CrB-type TaB(001) surface, d_slab = 9.4 Å; WC; density of states within about 0.2 eV of the Fermi level 0.281 states/eV per atom
LiPdAl2 (Fm-3m); r2SCAN; lattice constant a 6.059 Å; vs experiment: a = 6.046 Å (diffraction)
SnSiO4(100) surface (P-42_1m), d_slab = 6.7 Å; PBE (remark: doubtful: it includes the strain energy of another functional's geometry); surface energy 0.91 J/m2
Zn3SO2 (Cmc2_1); r2SCAN; lattice constant a 10.32 Å; lattice constant b 5.880 Å; lattice constant c 5.545 Å; density 5.138 g/cm³; mean distance to the nearest neighbour 2.042 Å; shortest distance between two atoms 1.986 Å
ZrO2, (010) thin film, about 10 Å thick, with sulfur in place of the outermost oxygen; LDA; ionization energy 7.22 eV
Hf2SnS6 (C2/m), sheet, 2 layers; rev-vdW-DF2; electron affinity 5.77 eV
Pb2SeTe (P-1); PBEsol; lattice constant a 4.429 Å; lattice constant b 7.655 Å; lattice constant c 11.71 Å
Cd6S5Te (P3m1), point defect V_Cd^{0} (site 3 of 6), 36-atom host supercell; PBEsol; mean outward shift of the defect site's first shell of neighbours -0.068 Å; largest shift of a host atom 0.171 Å